First-principles data

Measurements on Co2MnGe (Fm-3m) find an ordered moment of 3.25 μB (for Mn, XMCD). With HSE06, we obtain for cubic Co₂MnGe (No. 225) an electronic density of states near the Fermi level (within about 0.4 eV) of 0.485 states/eV per atom, a spin polarization near the Fermi level of -32.78 % and a largest on-site spin moment of 3.666 Bohr magnetons.